## Ba3NiSb2O9 in P63mc
r2SCAN+D4 results
formation energy: -2.30 eV per atom

## zircon-type ScPO4 in I41/amd
PBEsol, harmonic, on the crystal relaxed again in that results
remark: without LO-TO splitting
highest zone-center phonon frequency: 1060 cm⁻¹

## perovskite EuMnO$_3$
vdW-DF2 results
calculated band gap: 0.00 eV

## Y2Fe14B in P42/mnm
DFT-HSE06 results
spin moment of Y: 0.51 μB
spin moment of Fe: 3.17 μB
spin moment of B: 0.33 μB
lab value: ordered moment = 2.4 μB (for Fe, 8j1 site, neutron diffraction)

## Ti$_2$GaN MAX phase
DFT-r2SCAN results
lattice constant a: 2.998 Å
lattice constant c: 13.253 Å
lab value: a = 3, c = 13.3 Å

## CsH2PO4 in P21/m
rVV10 results
volume: 14.3 Å³ per atom
lab value: volume = 14.67 Å³/atom (diffraction)

## wurtzite InN in P6$_3$mc, hexagonal
r2SCAN+rVV10 results
cohesive energy: 3.87 eV per atom
lab value: cohesive energy = 3.86 eV per atom (heats of formation)

## Gd5Si3 in P63/mcm
r2SCAN+D3 results
net magnetic moment: 4.75 μB per atom

## fluorite ThO$_2$
revPBE results
volume: 15.0 Å³ per atom
lab value: volume = 14.63 Å³/atom (diffraction)

## RbClO$_3$ in R3m, rhombohedral
B3LYP results
highest phonon at Γ with LO-TO splitting: 1012 cm⁻¹

## chalcopyrite CuAlSe2 in I-42d
DFT-PBE results
volume: 22.2 Å³ per atom
lab value: volume = 21.54 Å³/atom (diffraction)

## Be$_4$Si$_2$O$_7$(OH)$_2$ in Cmc2$_1$, orthorhombic
BLYP results
volume: 9.5 Å³ per atom
lab value: volume = 8.94 Å³/atom (diffraction)

## tetragonal CeC2 in I4/mmm
revPBE results
lattice constant a: 3.800 Å
lattice constant c: 6.341 Å
lab value: a = 3.88, c = 6.46 Å (CaC2 type)

## pyromorphite (Pb$_5$(PO$_4$)$_3$Cl)
revPBE results
lattice constant a: 10.379 Å
lattice constant c: 7.478 Å
lab value: a = 9.97, c = 7.33 Å (pyromorphite)

## orthorhombic Cr$_3$C$_2$
r2SCANh results
formation energy: 0.17 eV per atom
lab value: formation enthalpy = -87.8 kJ/mol (orthorhombic, 298 K)

## NaVSi$_2$O$_6$ in C2/c, monoclinic
SCAN results
bulk modulus: 127 GPa
lab value: bulk modulus = 114.7 GPa (single crystal, single-crystal XRD in diamond-anvil cell to 11 GPa)